Computed values

| Crystal | Symmetry | Case | measured | Functional | Remark | Result |
|---|---|---|---|---|---|---|
| rhombohedral NbMo3 | R-3m | - | - | PW91 | doubtful: it includes the strain energy of another functional's geometry | ΔHf -0.1 eV atom⁻¹ |
| orthorhombic platinum silicide | - | - | formation enthalpy -120 kJ/mol (298.15 K) | DFT (PBE) | doubtful: it includes the strain energy of another functional's geometry | ΔHf -0.6 eV atom⁻¹ |
| InSbSe2Te | - | free-standing 2D crystal, bilayer, 0° twist, Te atop Se | - | PBE+D3(BJ) | - | bilayer binding energy 0.250 J/m2 |
| hexagonal Cu3Sn | P6_3/mmc | - | Cu3Sn (orthorhombic Cu3Ti type, Pmmn): density 8.9 g/cm³ | DFT (PBE) | - | lattice parameter along the a axis 5.604 Å; lattice parameter c 4.314 Å; mass density 8.755 g/cm3; mean distance to the closest neighbouring atom 2.655 Å; average distance from Sn to its 12 nearest neighbors 2.783 Å |
| RuNiSi2 | Pmn21 | - | - | PET-OMat-S (machine-learned potential) | - | bulk modulus 190 GPa |
| hexagonal Ti4P2IBr | P-6m2 | (2+2) SL | - | PW91 | - | calculated bandgap 0.0 eV |
| monoclinic CoNiAgCuSn4 | P2/m | (1+1) SL | - | DFT (PBE) | - | electronic density of states near the Fermi level (within about 0.4 eV) 0.594 states/eV per atom |
| orthorhombic Hf2GeSiO8 | Cmmm | - | - | r2SCAN meta-GGA | - | volume 10 Å^3/atom |
| monoclinic TaVNb2C2N2 | Pm | (2+2) SL | - | DFT (PBEsol) | - | electronic density of states near the Fermi level (within about 0.4 eV) 0.558 states/eV per atom |
| trigonal YScIn | P3m1 | (2+2) SL | - | DFT (PBE) | - | volume 26 Å^3/atom |
| tetragonal Ba2F2BrCl | P4mm | (1+1) SL | - | HSE06@PBE | - | calculated bandgap 6.3 eV |
| monoclinic In2Al2P2BiSb | Pm | (1+1) SL | - | DFT (PBE) | - | ΔHf -0.1 eV atom⁻¹ |
| orthorhombic InI (indium(I) iodide) | Cmcm | - | - | DFT (PBE) | - | electron effective mass m* 0.19 m0 |
| rhombohedral ordered AlAs0.5P0.5 | R3m | (1+1) SL | - | r2SCAN meta-GGA | - | Voigt–Reuss–Hill shear modulus 48.35 GPa; VRH-averaged elastic modulus E 121.6 GPa; Hill-averaged Poisson ratio 0.257; empirically estimated Vickers hardness 7.301 GPa; aggregate compressional wave velocity VP 6.943 km s⁻¹; isotropic aggregate VS 3.970 km s⁻¹ |
| orthorhombic TaNbW2Mo2 | Amm2 | (1+1) SL | - | DFT-LDA | - | volume 16 Å^3/atom |
| SnSe2 | - | sheet, two layers, turned 180°, Se over Se | - | rev-vdW-DF2 | - | VBM depth below vacuum 6.1 eV |
| SnS2 (tin disulfide) | - | free-standing 2D crystal, double layer, interlayer rotation 180°, S at the Sn top site | - | PBE+D3(BJ) | - | lattice parameter along the a axis 3.665 Å; mean distance to the closest neighbouring atom 2.585 Å; thickness d from the bottommost to the topmost atom 8.812 Å; centre-to-centre interlayer spacing 5.843 Å |
| tetragonal Ru2IrCo | I4/mmm | - | - | r2SCAN meta-GGA | - | electronic density of states near the Fermi level (within about 0.4 eV) 1.207 states/eV per atom |
| MoTe2 (molybdenum ditelluride) | - | free-standing 2D crystal, parallel-stacked bilayer with Te in the hollow position | - | DFT-LDA | doubtful | E_vac − E_CBM 4.0 eV |
| tetragonal ordered AlSb0.5As0.5 | P-4m2 | (1+1) SL | - | DFT (PBE) | - | calculated bandgap 0.7 eV |
| MoSeTe | - | free-standing 2D crystal, double layer, interlayer rotation 180°, Te at the Se top site | - | vdW-DF | - | bilayer binding energy 0.215 J/m2 |
| VS2 (vanadium disulfide) | - | free-standing 2D crystal | - | PBE+D3(BJ) | - | electronic density of states near the Fermi level (within about 0.2 eV) 0.342 states/eV per atom; near-EF spin polarization -8.48 %; largest atomic spin magnetic moment 0.868 Bohr magnetons |
| tetragonal Al2SbBi | P-4m2 | - | - | DFT (PBEsol) | - | ΔHf 0.0 eV atom⁻¹ |
| orthorhombic MgCdGe2As4 | P222_1 | (2+2) SL | - | HSEsol | - | calculated bandgap 0.9 eV |
| WSSe | - | sheet, two layers, turned 180°, S over Se | - | HSE06@PBE | - | calculated minimum vertical band gap 1.690 eV |
| PtSe2 (platinum diselenide) | - | free-standing 2D crystal | - | DFT-LDA | - | calculated bandgap 1.3 eV |
| trigonal Zr3Nb3Hg2 | P321 | (3+3) SL | - | DFT (PBEsol) | - | ΔHf -0.1 eV atom⁻¹ |
| trigonal Co2Ni2CuPd | P3m1 | (1+1) SL | - | DFT (PBE) | - | mass density 9.367 g/cm3; mean distance to the closest neighbouring atom 2.487 Å; lattice parameter along the a axis 2.578 Å; lattice parameter c 12.48 Å; average distance from Cu to its 12 nearest neighbors 2.567 Å; average distance from Pd to its 12 nearest neighbors 2.624 Å |
| Pd2Ni2SeSTe2 | P3m1 | 1 + 1 superlattice | - | DFT (PBEsol) | - | ΔHf -0.2 eV atom⁻¹ |
| CdSiSeTe2 | - | free-standing 2D crystal, double layer, interlayer rotation 180°, Te at the Si top site | - | DFT (PBEsol) | doubtful | electronic density of states near the Fermi level (within about 0.2 eV) 0.377 states/eV per atom |
| monoclinic Au2CuPdIn3Sn | Pm | (2+2) SL | - | PET-OMAD-S (machine-learned potential) | - | volume 19 Å^3/atom |
| orthorhombic TiVGe2 | Immm | - | - | DFT (PBEsol) | - | volume 15 Å^3/atom |